Computed values

Q: What does HSEsol give for CdCl2-type nickel dichloride in No. 166 (-3% biaxial strain parallel to (0001))?
A: The calculated band gap is 3.67 eV.
Measurements on unstrained NiCl2 (R-3m) find a band gap of 4.7 eV (single crystal, 100 K, photoconductivity).

Task: estimate the PBE+D3(BJ) result for 3R-molybdenum(IV) sulfide in No. 160 (uniaxial strain ∥ [11-20]: +0.8%).
Answer: hole mass (harmonic mean over directions) 0.670 m_e, energy relative to the unstrained cell 0.647 meV/atom and uniaxial stress, positive in tension 1.659 GPa
As measured, unstrained MoS2 (2H, P63/mmc) has a hole mass of 0.8 m_e (in the basal plane, 20 K, ARPES).

Task: estimate the GGA-PBE result for Ca2CdZnS4 in P4/mmm.
Answer: elastic constant C44 29.95 GPa, Poisson's ratio (Hill average) 0.263, longitudinal speed of sound in a polycrystal 5.433 km/s, transverse speed of sound in a polycrystal 3.080 km/s and elastic Debye temperature 367.6 K

Q: What does r²SCAN+rVV10 give for TiZrC2 in No. 166?
A: The calculated band gap is 0.00 eV.